Simulation summary

| Formula | Space group | System | Method | Remark | Result | experiment |
|---|---|---|---|---|---|---|
| 2H-VTe2 | P63/mmc | - | r2SCAN+rVV10 | - | maximum atom-resolved spin moment 1.266 μ_B | - |
| BaCoSiO6 | #149 | on the lattice of BaIrSiO6 | HSE06 hybrid DFT | - | maximum atom-resolved spin moment 2.164 μ_B | - |
| Ba3Mn2O8 (barium manganese oxide) | #166 | - | HSE06 hybrid DFT | - | maximum atom-resolved spin moment 1.620 μ_B | - |
| Li2AuCoO4 (lithium gold cobalt oxide) | #6 | - | HSE06 hybrid DFT | - | maximum atom-resolved spin moment 1.769 μ_B | - |
| CrAsSiO | P4/nmm | - | MS-PBEl | - | maximum atom-resolved spin moment 3.501 μ_B | - |
| Al2CrN3 (aluminum chromium nitride) | #12 | - | PBE0 | - | maximum atom-resolved spin moment 2.569 μ_B | - |
| Mn-Co-Al compound Mn2CoAl | #216 | +1% uniaxial strain along [001], other dimensions held | WC | - | maximum atom-resolved spin moment 3.386 μ_B | - |
| Mn2As2O7 | #12 | - | HSE06 hybrid DFT | not the ground state | maximum atom-resolved spin moment 4.444 μ_B | - |
| AcCuTeO6 | #149 | +2.4% shear strain between [11-20] and [0001] | HSE06 hybrid DFT | - | maximum atom-resolved spin moment 1.105 μ_B; E(ε) − E(0) 1.529 meV per atom; shearing stress 1.498 GPa | - |
| EuPdGe3 (europium palladium germanide) | #107 | - | r2SCAN meta-GGA | - | maximum atom-resolved spin moment 6.841 μ_B | - |
| CrTe2 (chromium telluride) | #63 | - | rVV10 | - | maximum atom-resolved spin moment 2.241 μ_B | - |
| Mo3TeS8 | #166 | - | HISS | - | maximum atom-resolved spin moment 1.210 μ_B | - |
| GdScO3 (gadolinium scandium oxide) | #62 | -3% uniaxial strain along [001] | PBEsol+SOC | - | maximum atom-resolved spin moment 6.740 μ_B; maximum absolute site-resolved orbital moment m_orb 0.017 μ_B | - |
| Ba-Mn-Sn compound BaMnSn | #129 | - | rev-vdW-DF2 | - | maximum atom-resolved spin moment 3.780 μ_B | - |
| CdMn2TiO6 (cadmium manganese titanium oxide) | #146 | - | r2SCAN meta-GGA | - | maximum atom-resolved spin moment 4.149 μ_B | - |
| Ba2LaRuO6 (barium lanthanum ruthenium oxide) | #148 | +2% uniaxial strain along [11-20] | WC | not the ground state | maximum atom-resolved spin moment 1.859 μ_B | unstrained Ba2LaRuO6 (P-1): ordered moment = 1.96 μB (powder, for Ru, neutron diffraction) |
| RbVI3 (rubidium vanadium iodide) | #194 | on the lattice of CsVI3 | B3LYP | - | maximum atom-resolved spin moment 2.834 μ_B | unstrained RbVI3 (P63/mmc): ordered moment = 1.4 μB (for V, extrapolated to 0 K) |
| wolframite-type NiMoO4 | P2/c | +2.4% uniaxial strain along [100] | DFT (PBEsol) | not the ground state | maximum atom-resolved spin moment 1.485 μ_B; E(ε) − E(0) 2.707 meV per atom; applied uniaxial stress (σ > 0 for tension) 3.572 GPa | unstrained NiMoO4 (C2/m): ordered moment = 1.45 μB (for Ni, 1.5 K, neutron powder diffraction) |
| MnCr2Se4 (manganese chromium selenide) | #2 | -3% biaxial strain in the (001) plane | SCAN+rVV10 | - | maximum atom-resolved spin moment 4.175 μ_B | - |
| NiP2O6 | #12 | on the lattice of NiV2O6 | PBEsol+U | - | maximum atom-resolved spin moment 1.835 μ_B | - |
| Sr2MnCdO2Se2 | #8 | on the lattice of Sr2MnZnO2Se2 | HSEsol | - | maximum atom-resolved spin moment 3.938 μ_B | - |
| NaFeI4 | I-4 | - | HSE06 hybrid DFT | - | maximum atom-resolved spin moment 3.947 μ_B | - |
| Ti-Mn-Rh-Sn compound TiMnRhSn | #216 | on the lattice of TiMnRhGe | r2SCAN meta-GGA | - | maximum atom-resolved spin moment 0.000 μ_B | - |
| MoCl3 (molybdenum chloride) | #167 | - | HSE06 hybrid DFT | not the ground state; doubtful: two programs disagree under PBEsol | maximum atom-resolved spin moment 2.343 μ_B | - |
| CaInVF6 (calcium indium vanadium fluoride) | #149 | - | BLYP | - | maximum atom-resolved spin moment 1.830 μ_B | - |
| CuSnO3 | Pnma | - | HSE06 hybrid DFT | - | maximum atom-resolved spin moment 0.764 μ_B | - |
| Ba2FeO3 (barium iron oxide) | #71 | - | HISS | - | maximum atom-resolved spin moment 3.560 μ_B | - |
| CdMnS2 | Pmm2 | - | PBE0 | not the ground state | maximum atom-resolved spin moment 4.535 μ_B | - |
| NaRuF6 (sodium ruthenium fluoride) | #148 | - | MS1 | - | maximum atom-resolved spin moment 2.170 μ_B | - |
| NaCoF6 (sodium cobalt fluoride) | #148 | - | r2SCAN+rVV10 | - | maximum atom-resolved spin moment 1.397 μ_B | - |
| CoSnCl5F | #1 | at 1 GPa | r2SCAN meta-GGA | - | maximum atom-resolved spin moment 2.604 μ_B | - |
| Cu2SiO4 | #122 | - | LDA+U | - | maximum atom-resolved spin moment 0.691 μ_B | - |